Compound, Symmetry, System, Method, Remark, Result, experiment
NTa2Zn4, P-6, -, DFT (r2SCAN), -, calculated E_gap 0.00 eV, -
layered perovskite O4Sr2Ti, -, -, PBE0, -, net magnetic moment μ 0.00 μ_B/atom, -
Ac2NI3, Pbcn, -, G₀W₀@r2SCAN, -, calculated difference between the direct and fundamental G0W0 band gaps without excitonic effects 0.02 eV, -
Dy2O3, R-3c, -, DFT (r2SCAN), -, mean atomic volume 14.5 Å³/atom, Dy2O3 (Ia-3): volume = 15.01 Å³/atom (diffraction)
Ba3MoS6, P63/mmc, -, DFT (r2SCAN), -, net magnetic moment μ 0.00 μ_B/atom, -
HNZr, Pnma, -, derived from the RPA on a second structure type (on r2SCAN's orbitals), -, absolute energy difference with respect to the ZrBeSi-type polymorph in the random-phase approximation 71 meV/atom, -
Co3NiSi8, Pm-3m, -, DFT (r2SCAN), -, formation energy from the elements -0.42 eV atom⁻¹, -
CN4O2Rb, C2/c, -, r2SCAN+rVV10, -, density ρ 2.84 g/cm^3; E_hull (compound itself excluded from the hull) 663 meV/atom; E_coh 4.40 eV atom⁻¹, -
Fe16Sc6Si7, I4/mmm, -, DFT (r2SCAN), -, largest local moment 2.54 μ_B; μ_0M 0.00 T; absolute spin polarisation at the Fermi level 0.00 %; min(E_non-FM) − E_FM -7 meV per magnetic atom, -
As2CaFeZn, P4/nmm, -, DFT (r2SCAN), -, formation energy from the elements -0.62 eV atom⁻¹, -
Ag3O4V(100) surface, Pmn21, -, DFT (r2SCAN), -, γ_surf 0.43 J/m^2, -
Ag4Bi2Mg, C2/m, -, r2SCAN+rVV10, -, mean atomic volume 22.6 Å³/atom, -
CrFe3Li4Ni2O10, P-1, -, r2SCAN+U, -, modulus of rigidity 97 GPa; Young's modulus 240 GPa, -
Au2SbV, P-1, -, r2SCAN+rVV10, -, mean atomic volume 19.2 Å³/atom, -
Mn3Si, P63/mmc, -, DFT (r2SCAN), -, mean atomic volume 12.6 Å³/atom, Mn3Si (Fm-3m): volume = 11.71 Å³/atom (diffraction)
RhRu3, I4/mmm, -, DFT (r2SCAN), -, bulk elastic modulus 323 GPa, -
BaBe5P4, I-4m2, -, DFT (r2SCAN), -, modulus of rigidity 64 GPa; Young's modulus 152 GPa, -
Ba2Mn2O5, C2, -, DFT (r2SCAN), -, largest local moment 3.12 μ_B; min(E_non-FM) − E_FM -81 meV per magnetic atom, -
Bi2Ir3Ta3, Cm, -, r2SCAN+rVV10, -, calculated E_gap 0.00 eV, -
AuIrSe4, P2/m, spin-restricted, r2SCAN+rVV10, -, density ρ 9.07 g/cm^3; E_coh 3.99 eV atom⁻¹, -
BW4, Pmmn, -, DFT (r2SCAN), -, formation energy from the elements -0.15 eV atom⁻¹, -
MnRu2Se5, Cmc21, -, r2SCAN+rVV10, -, mean atomic volume 18.5 Å³/atom, -
AlCMn2, P63/mmc, "double counting: fixed, bands: r2scan, kelvin: 600", "r2SCAN+DMFT at 600 K with a fixed double counting, paramagnetic", -, "DMFT-calculated electronic gap of the paramagnet 0.0 eV; max. long-lived local moment m_z (DMFT, PM phase) 1.23 μ_B; max. local √⟨m_z²⟩ (DMFT) 2.24 μ_B", -
Rb2Sn2O3, R-3m, -, DFT (r2SCAN), -, bulk elastic modulus 30 GPa, -
N11PbTi11, P4/nmm, -, DFT (r2SCAN), -, modulus of rigidity 81 GPa; Young's modulus 198 GPa, -
MgSrTe2, P-3m1, -, r2SCAN+rVV10, -, net magnetic moment μ 0.00 μ_B/atom, -
GeHf2Ni9(113) surface, P4/mmm, spin-restricted, DFT (r2SCAN), -, γ_surf 2.16 J/m^2, -
CoGeY, Pnma, -, DFT-PBEsol, -, net magnetic moment μ 0.00 μ_B/atom, -
FeMnO6RhSc, P3m1, -, r2SCAN+U, -, "energy lowering from the trial's own spin structure to the most stable one found, whether collinear or non-collinear 15.7 meV per magnetic atom; energy lowering due to spin noncollinearity with the structure frozen 16.7 meV per magnetic atom; energy gain of noncollinear order over the lowest collinear state 0.0 meV per magnetic atom; noncoplanar energy gain ΔE vs. the lowest collinear or coplanar spin arrangement 0.0 meV per magnetic atom; energy of the FM state above the lowest magnetic order (collinear or noncollinear) 150 meV per magnetic atom; m_net per magnetic atom (spins free to rotate) 0.17 μ_B", -
Si3Sr3Y2, Pbam, -, DFT (r2SCAN), -, mean atomic volume 30.6 Å³/atom, -
Be2C2Ta, P-3m1, -, DFT (r2SCAN), -, modulus of rigidity 240 GPa; Young's modulus 553 GPa, -
BaSO4, P-43m, (110) surface, DFT (r2SCAN), perhaps lowered by a distortion, γ_surf 0.49 J/m^2, -